SevenNet-l3i5 (machine-learned potential) predicts that NiAs-type manganese monoselenide (+2% biaxial strain in the (0001) plane) has a lowest optical phonon at the zone centre (negative if imaginary) of 118.3 cm⁻¹. PBE+D3(BJ) gives TaNBr in P-3m1 (+3% biaxial strain in the (0001) plane) a volume of 18.1 Å³ per atom. vdW-DF-cx predicts that W2Re2S5Se3 in P3m1 (remark: doubtful: it includes the strain energy of another functional's geometry) has a formation energy of -0.53 eV per atom. PBE+D3(BJ) predicts that Bi2Te2Se in R3m has a hole mass (harmonic mean over directions) of 0.098 m_e. PBE predicts that K2OsH5Br in I4mm (remark: not the ground state) has a density of 3.558 g/cm³, a mean distance to the nearest neighbour of 2.039 Å, a lattice constant a of 6.477 Å, a lattice constant c of 7.863 Å and a mean distance from the H site to its first shell of neighbours of 1.666 Å. MACE-MPA-0+D3(BJ) (machine-learned potential) predicts that Mg5Zn2O7 in C2/m (+3% uniaxial strain along [010]) has a volume of 9.6 Å³ per atom. PBEsol gives In2GaAlS6 in P-6m2 a hole mass (harmonic mean over directions) of 0.796 m_e. PBE predicts that zinc-blende gallium bismide has a volume of 33.5 Å³ per atom. BLYP predicts that CuCrOS in Pm has a net magnetic moment of 0.00 μB per atom. r²SCAN+rVV10 gives TiMoSe2Te2 in P3m1 (remark: doubtful: it includes the strain energy of another functional's geometry) a formation energy of -0.71 eV per atom. LDA predicts that B20 CoSi in P213 (+3.6% biaxial strain in the (001) plane) has a calculated band gap of 0.00 eV. LDA predicts that zinc-blende boron monophosphide in F-43m (-4.5% uniaxial strain along [111]) has a volume of 10.9 Å³ per atom. Experimentally, unstrained BP (F-43m) has a volume of 11.77 Å³/atom (diffraction).